Simulation summary

NiMoW2 (Fm-3m), lattice fixed to that of Ti2MoNi
functional: DFT-r2SCAN
max. atomic spin moment m_s: 0.000 μ_B

TiS (P-6m2), +0.8% equibiaxial strain in (11-20)
functional: MVS
calculated E_g: 0.00 eV

PdZrSi (Pnma), +1.5% equibiaxial strain in (001)
functional: DFT-HSE06
strain energy E_s: 7.438 meV per atom
mean in-plane normal stress in the tension-positive convention: 4.793 GPa

IrAsF6 (R-3)
functional: LC-ωPBE
calculated direct gap E_g,dir: 9.437 eV

H3Se2 (P1), at 2 GPa
functional: B3LYP
calculated direct gap E_g,dir: 4.044 eV

V4SnC2Se (P-6m2)
functional: SevenNet-0 (machine-learned potential)
bulk modulus K: 178 GPa

AlInSb2 (P3m1)
functional: WC
remark: doubtful: it includes the strain energy of another functional's geometry
formation energy from the elements: -0.09 eV/atom

FeCu2SiS4 (Pmn2_1), uudd state
functional: DFT-PBEsol
max. atomic spin moment m_s: 3.028 μ_B
measured: FeCu2SiS4 (Pmn21): ordered moment 2.9 μB (for Fe, 2 K, neutron powder diffraction)